DFT results

1. Sc$_{3}$In$_{2}$Ga (P4/mmm): hybrid DFT (HSE06) calculated bandgap 0.00 eV
2. CsK$_{3}$AuCl$_{3}$ (Pm$\bar{3}$m), -3% isotropic strain within the (111) plane: hybrid DFT (HSE06) calculated bandgap 4.48 eV
3. YGa4AlN6 (P3m1): r2SCAN+D3(BJ) calculated bandgap 2.38 eV
4. MgZn$_{3}$Se$_{3}$Te (Amm2), -1.5% isotropic strain within the (001) plane: DD-r2SCANH calculated bandgap 2.62 eV
5. AlBP$_{2}$ (P$\bar{4}$m2), -1% isotropic strain within the (001) plane: hybrid DFT (HSE06) calculated bandgap 1.25 eV
6. Cu$_{2}$HfP$_{2}$ (P$\bar{3}$m1), 8 GPa: hybrid DFT (HSE06) calculated bandgap 0.00 eV
7. LaAuAgGe$_{2}$ (I$\bar{4}$m2): r2SCAN-L calculated bandgap 0.00 eV
8. AgSb (Amm2): MS-PBEl calculated bandgap 0.00 eV
9. Al5AsSb4 (I-4): M06-HF calculated bandgap 5.52 eV
10. Li$_{9}$NS$_{3}$ (Pm$\bar{3}$m): DFT (PBEsol) calculated bandgap 2.37 eV
11. TaF$_{2}$Cl$_{2}$ (P2/c), 4.5 GPa: r2SCAN+rVV10 calculated bandgap 0.00 eV
12. CaZnGeSe$_{4}$ (I$\bar{4}$): DFT (PBEsol) calculated bandgap 1.64 eV
13. Mg2SeS (P4/nmm), 4 + 4 superlattice: DD-RSH-CAM calculated bandgap 3.32 eV
14. chalcopyrite MgSnAs$_{2}$: PBE0@PBE calculated bandgap 1.76 eV
15. HfZrPtS6 (Cm): hybrid DFT (HSE06) calculated bandgap 1.88 eV
16. NaLi$_{3}$Se$_{2}$ (P$\bar{4}$m2): PBEsol+D3 calculated bandgap 3.02 eV
17. Cd$_{5}$SeTe$_{4}$ (R3m): HISS calculated bandgap 1.56 eV [measured: Cd5SeTe4 (alloy, F-43m): band gap 1.43 eV (photoluminescence)]
18. HfSe$_{3}$ (hafnium triselenide) (P2$_{1}$/m), uniaxial strain ε = +1.5% along [010]: HISS calculated bandgap 1.37 eV [measured: unstrained HfSe3 (ZrSe3 type, P21/m): optical gap 1.02 eV (diffuse reflectance spectroscopy)]
19. CS2 (R-3c), at 8 GPa: HSE06+D3(BJ) calculated bandgap 2.26 eV
20. PtIr2Si4 (R-3m), at 3 GPa: DFT (PBEsol) calculated bandgap 0.00 eV
21. Hg2Be4S3Se3 (P3m1): HISS+SOC calculated bandgap 2.52 eV
22. GeSe$_{2}$ (germanium(IV) selenide) (P6$_{3}$mc), -3% isotropic strain within the (0001) plane: rVV10 calculated bandgap 0.00 eV [measured: unstrained GeSe2 (P21/c): band gap 2.74 eV (at an unstated temperature)]
23. V$_{4}$Pd (Fmmm): HSE03 calculated bandgap 0.00 eV
24. Ag2CdGeS2Te2 (Fmm2): hybrid DFT (HSE06) calculated bandgap 0.51 eV